crystal & symmetry & system & experiment & functional & calculated direct band gap [eV] \\
\hline
Ba2YTaO6 (barium yttrium tantalum oxide) & Fm-3m & +1% axial strain in the [110] direction & unstrained Ba2YTaO6 (Fm-3m): band gap = 4.6 eV (powder, diffuse reflectance) & HSE06@PBE & 5.099 \\
InSbSeTe2 & - & sheet, biaxial in-plane strain ε = +1% & - & HSEsol & 1.155 \\
Sr2SnTiO6 (strontium tin titanium oxide) & Fm-3m & +2.4% axial strain in the [110] direction & - & DFT-PBEsol & 3.079 \\
W2Se3S & - & sheet, uniaxial strain of +3% parallel to the shortest primitive vector, no Poisson relaxation & - & HSE06@PBE & 1.878 \\
HfZrS4 (hafnium zirconium sulfide) & P-3m1 & -1.6% axial strain in the [1-100] direction & - & LDA (VWN) & 1.274 \\
Cu2InAlO4 & P-3m1 & - & - & rSCAN & 1.830 \\
Ba2ZrSnO6 & P4/mmm & +1.2% biaxial strain in the (110) plane & unstrained BaZr0.5Sn0.5O3 (alloy, Pm-3m): band gap = 4.2 eV (UV-vis diffuse reflectance at room temperature) & HSE06@PBE & 5.235 \\
LuGa3O6 (lutetium gallium oxide) & Cm & under biaxial strain of +2.4% in the (010) plane & - & HSE06@PBE & 3.840 \\
ZnO (zinc oxide) & F-43m & - & band gap = 3.27 eV (zinc blende) & GW (G0W0@PBE) & 1.651 \\
CaZn2P2 (calcium zinc phosphide) & P-3m1 & using the CaZn2As2 cell parameters & - & DFT-PBE & 0.795 \\
Ta3NbO10 & Cm & -0.75% biaxial strain in the (100) plane & - & RPBE & 2.050 \\
Ga2AlP3 (gallium aluminum phosphide) & Imm2 & +2.25% shear, axes [001] and [100] & - & HSE06@PBE & 2.721 \\
HgBe3S4 (mercury beryllium sulfide) & P3m1 & - & - & GLLB-SC & 2.003 \\
beta-Ge3N4 & - & -2.25% axial strain in the [1-100] direction & - & WC & 2.236 \\
NaLiC2 (sodium lithium carbide) & C2/c & under biaxial strain of -1.5% in the (001) plane & - & DFT-PBE & 3.541 \\
rutile HfO2 & - & - & HfO2 (monoclinic, P21/c): smallest direct gap = 5.61 eV (powder, 300 K, diffuse reflectance) & DFT-PBE & 3.895 \\